Simulation summary

Formula	Space group	System	Functional	Remark	Result	experiment
MgZrCu intermetallic	P4/nmm, tetragonal	fixed MgZrAg cell	PBEsol	-	electronic DOS in a window of about ±0.2 eV centered on the Fermi energy 0.477 states/eV per atom; unscreened plasma energy averaged over polarisation directions 4.145 eV; basal-plane Drude plasma energy ħω_p 4.318 eV; Drude plasma energy ħω_p along the c axis 3.774 eV; mean ρ0 × λ over crystal directions 16.22 10⁻¹⁶ Ω m²; ρλ perpendicular to the c-axis 15.45 10⁻¹⁶ Ω m²	-
SrHN	Cmcm	-	EV93	-	CBM effective mass 0.38 m0	-
CuAu-type silver indium disulfide	-	-	r2SCAN+D3(BJ)	-	theoretical electronic band gap 0.62 eV	AgInS2 (I-42d): band gap = 1.87 eV (300 K)
BeGa2SiN4	I-42m	-	r2SCAN	-	CBM effective mass 0.34 m0	-
ordered HgS0.5Se0.5	P3m1, trigonal	-	PBEsol	without LO-TO splitting	top zone-centre optical mode 243 cm^-1	-
TaIrCu4	F-43m	-	LDA	-	heat of formation -0.15 eV per atom	-
WRu2Ni intermetallic	I4/mmm, tetragonal	-	PBEsol	-	lowest ω_opt(Γ) (< 0 if imaginary) 133.7 cm^-1	-
ordered Mg0.25Hg0.25Zn0.5Se	P3m1, trigonal	fixed MgHgZn2S4 cell	r2SCAN	-	mean distance to the closest neighbouring atom 2.392 Å; average nearest-neighbor distance at the 4-coordinate Se site 2.426 Å	-